Calculated properties

SnPt₂S₂Se₄ (space group P3m1), uniaxial [0001] strain of +1.5% | SOGGA11 (remark: doubtful: the gap is so narrow that the bands may be crossed or inverted) | calculated bandgap energy: 0.08 eV
Al3ScO6 (space group R-3) | LAK | m_e*: 0.48 m0
BeO (beryllium oxide) (space group P4₂/mnm), uniaxial [100] strain of -2% | r2SCAN-L | calculated bandgap energy: 7.72 eV [measured: unstrained BeO (wurtzite, P63mc): band gap 10.5 eV (approximate value)]
Sn₂C₅Si (space group Pmm2) | r2SCAN+rVV10 | calculated bandgap energy: 0.00 eV
Ga2AsP (space group Pmc21) | DD-r2SCANH | calculated bandgap energy: 1.82 eV [measured: Ga2AsP (alloy, F-43m): band gap 2.0 eV (300 K)]
HfMn₂Al₅ (space group I4/mmm) | r2SCAN | unit-cell parameter a: 3.950 Å | cell length c: 15.56 Å | mass density: 5.790 g/cm^3 | average nearest-neighbor distance: 2.628 Å
C10H14N4O3 (space group P-1) | rVV10 | largest H–ligand distance in the first coordination shell: 1.092 Å
CS₂ (carbon disulfide) (space group R3̄c) | r2SCAN+rVV10 | calculated bandgap energy: 3.49 eV
Rh4NiPtAl6 (space group P4/mmm) | PBEsol | formation energy: -0.98 eV per atom
Al5PAs3Sb (space group C222), C2 order with 40% unlike pairs | PBEsol | atomic volume: 23.5 Å³/atom
HfVSb (space group I4/mmm) | HSE06 | D(E) averaged from about 0.2 eV below to about 0.2 eV above E_F: 0.371 states/eV per atom
MgNi2O4 (space group Fd-3m) | PBEsol | net magnetic moment μ: 0.29 μB/atom
Sr₂Mg₂ZnAu₃Ga₄ (space group Cm) | PBEsol (remark: doubtful) | D(E) averaged from about 0.4 eV below to about 0.4 eV above E_F: 0.359 states/eV per atom
MgCoIrSn (space group F-43m), +1.5% biaxial strain in the (110) plane | WC | D(E) averaged from about 0.2 eV below to about 0.2 eV above E_F: 0.495 states/eV per atom | average Fermi velocity: 3.687 10⁵ m/s | spin polarization P close to the Fermi level: 37.88 % | maximum site-projected spin moment: 0.339 μB
TiMnO₄ (space group P2₁/c), +2% biaxial strain parallel to (001) | BEEF-vdW | maximum site-projected spin moment: 2.626 μB
C4H5ClN2O4 (space group P21/c), at 6 GPa | rVV10 | atomic volume: 8.5 Å³/atom [measured: C4H5ClN2O4 (P21/c) at ambient pressure: volume 10.63 Å³/atom (294 K, diffraction)]